Simulation summary

Formula & Symmetry & System & lab value & Theory & Remark & Result \\
\hline
LaSnPt2 & P4/mmm & - & - & r2SCAN meta-GGA & - & D(E) averaged from about 0.2 eV below to about 0.2 eV above E_F 0.439 states/eV per atom; G_VRH 21.74 GPa; Young's modulus E in the Hill approximation 61.28 GPa; c11 150.7 GPa; c12 103.0 GPa; c13 90.16 GPa \\
marcasite-type RuSb2 & Pnnm & +1.2% biaxial strain in the (001) plane & unstrained RuSb2 (Pnnm): band gap 0.3 eV (powder, 300 K, thermal activation of conductivity) & vdW-DF-C09 & doubtful: the gap is so narrow that the bands may be crossed or inverted & computed VBM–CBM gap 0.1 eV \\